First-principles data

[PBEsol] Zn8SnGe3O16 in Cm, no. 8 (remark: doubtful): static dielectric constant = 14.1
[PBEsol] Li2MgBr2Cl2 in Cmmm, no. 65: static dielectric constant = 11.5
[r2SCAN] CsLi2RhCl6 in R-3, no. 148: static dielectric constant = 5.8
[r2SCAN] K2MgSiS4 in I-42m, no. 121: static dielectric constant = 7.1
[r2SCAN] ZrSi5C6 in R3, no. 146: static dielectric constant = 14.4
[r2SCAN] Cs4TeSeS4 in Cm, no. 8: static dielectric constant = 7.8
[PBEsol] NaLi2BiI6 in R3, +1.5% biaxial strain in the (0001) plane: static dielectric constant = 12.8
[PBEsol] ScTaO4 in C2/m, no. 12: static dielectric constant = 17.4
[PBEsol] Ruddlesden-Popper Ba2PbO4 in I4/mmm: static dielectric constant = 35.7
[PBEsol] SrHOI in P63mc, no. 186, at a pressure of 1.5 GPa: static dielectric constant = 7.2
[r2SCAN] K2Na2ZrS3Se in Cm, no. 8: static dielectric constant = 5.0
[r2SCAN+D3(BJ)-ATM] Mg2CdZnO4 in Cm, no. 8: static dielectric constant = 7.5
[r2SCAN+D3(BJ)] NaCd2GaS4 in I-42m: static dielectric constant = 8.1
[r2SCAN] alpha-Si3N4 in P31c: static dielectric constant = 7.7 [expt.: static permittivity = 7.68 (α, CVD, at 35 GHz, density 3.15 g/cm3)]
[SG4] BaSnF4 in Amm2, no. 38, in the unit cell of BaGeF4: static dielectric constant = 10.7
[PBEsol] K4H3F in I4/mmm, at 1.5 GPa: static dielectric constant = 6.6
[r2SCAN] Mg3V2O8 in Cmce, no. 64, +1% equibiaxial strain in (001): static dielectric constant = 9.3 [expt.: unstrained Mg3V2O8 (Cmce): static permittivity = 9.59 (polycrystal, microwave measurement at 13.69 GHz)]
[r2SCAN] Na3Li3TePo2 in Imm2, no. 44, +2.25% uniaxial strain parallel to [001]: static dielectric constant = 8.8
[PBEsol] NaAlTe2 in P-3m1, no. 164 (remark: doubtful): static dielectric constant = 16.1
[PBEsol] BaCaOS in P63mc: static dielectric constant = 10.0
[r2SCAN] YGa2AlN4 in Pmm2, no. 25, in the unit cell of ScGa2AlN4: static dielectric constant = 10.5
[r2SCAN] wurtzite BeO, +1% uniaxial strain parallel to [1-100]: static dielectric constant = 7.0 [expt.: unstrained BeO (P63mc): static permittivity = 6.6 (microwave)]
[PBEsol] ScBiO3 in C2/m, no. 12: static dielectric constant = 27.0
[PBEsol] BaScLiSSe2 in Cmcm, no. 63, +2% equibiaxial strain in (100): static dielectric constant = 19.7